DFT results

GGA-PBEsol predicts that BaPbZr$_{2}$O$_{6}$ (P4/mmm) has a V/N of 14.4 Å³/atom.
GGA-PBEsol predicts that Mg$_{2}$CdZnS$_{4}$ (P4mm) (4.5 GPa) has a V/N of 16.9 Å³/atom.
SCAN gives Li$_{3}$La (P4/mmm) a V/N of 27.5 Å³/atom.
rev-vdW-DF2 gives GeSb$_{2}$Se$_{4}$ (R3m) a V/N of 26.0 Å³/atom.
When NiO (Fm-3m) is measured, the volume is 9.11 Å³/atom (diffraction). SevenNet-l3i5 (machine-learned potential) gives NiO (R-3m) a V/N of 9.4 Å³/atom.
GGA-PBE gives Ga$_{3}$AsSb$_{2}$ (Imm2) a V/N of 27.8 Å³/atom.
CHGNet 0.3.0+D3(BJ) (machine-learned potential) predicts that LiInPCl (R3m) (2 GPa) has a V/N of 19.6 Å³/atom.
GFN1-xTB (tight binding) gives InAl$_{4}$P$_{5}$ (R3m) (uniaxial strain ε = -0.5% along [0001]) a V/N of 22.4 Å³/atom.